Computed values

ScBiO2Se in I4mm by MACE-MPA-0+D3(BJ) (machine-learned potential) => V/N 16.4 Å3/atom
InBN2 in P-6m2, #187 by rev-vdW-DF2 => V/N 14.5 Å3/atom
CoPtCu in P3m1, #156 by DFT-r2SCAN (remark: doubtful: it includes the strain energy of another functional's geometry) => enthalpy of formation 0.02 eV atom⁻¹
Sr2ZrRuO6 in I4/m by DFT-PBE => lowest zone-center optical phonon frequency (negative if imaginary) -47.14 1/cm
AlCu in P-1, #2 by DFT-PBE => V/N 14.1 Å3/atom [lab value: AlCu (C2/m): volume = 14.03 Å³/atom (diffraction)]
WSiC2 in P63mc, -1.2% biaxial strain in the (10-10) plane by DFT-PBE => calculated band-gap energy 0.00 eV
B2 CoGa in Pm-3m, #221 by DFT-PBE => density of states within about 0.2 eV of the Fermi energy 0.630 states/eV per atom, mean Fermi speed 2.655 10⁵ m/s
Si3Ge2C3 in Cmm2, #35, (001) biaxial strain, ε = -1.5% by PET-MAD-S 1.6 (machine-learned potential) => E_strained − E_unstrained 5.339 meV per atom, average in-plane stress (tensile positive) -4.403 GPa
YZnIn in Imma, #74, uniaxial [010] strain of -1.5% by DFT-PBE => a 5.609 angstrom, length of lattice vector b 5.873 angstrom, unit-cell parameter c 8.089 angstrom, ρ 6.709 g cm⁻³, avg. NN distance r_NN 2.996 angstrom, d_min(In–first shell) 2.865 angstrom
InBPAs in Pmm2, #25 by LAK (remark: doubtful: it includes the strain energy of another functional's geometry) => enthalpy of formation 0.06 eV atom⁻¹
LaBi2FeO6 in R3, #146 by r2SCAN+rVV10 => magnetic moment per atom 0.50 μB per atom
NbW3S8 in Imm2, -2% biaxial strain in the (010) plane by rev-vdW-DF2 => density of states within about 0.4 eV of the Fermi energy 0.293 states/eV per atom, E_strained − E_unstrained 13.53 meV per atom, average in-plane stress (tensile positive) -5.945 GPa
Mg3Zn4O7 in R3m, R3m order with 14% unlike pairs by PBE+D3 => enthalpy of formation -2.01 eV atom⁻¹
AgAuCd2Bi2 in R3m, #160 by DFT-PBE => a 4.831 angstrom, unit-cell parameter c 23.58 angstrom, ρ 9.907 g cm⁻³, avg. NN distance r_NN 2.952 angstrom, d_min(Au–first shell) 2.952 angstrom, longest Au bond length in the first coordination shell 2.958 angstrom
GeSnSi2O8 in P3, #143 by rigid-ion Morse (force field) => V/N 19.1 Å3/atom
Sr2ZrTiO6 in I4/m, +3% biaxial strain in the (110) plane, other dimensions held by PET-OMat-S (machine-learned potential) => E_strained − E_unstrained 26.49 meV per atom, average in-plane stress (tensile positive) 9.933 GPa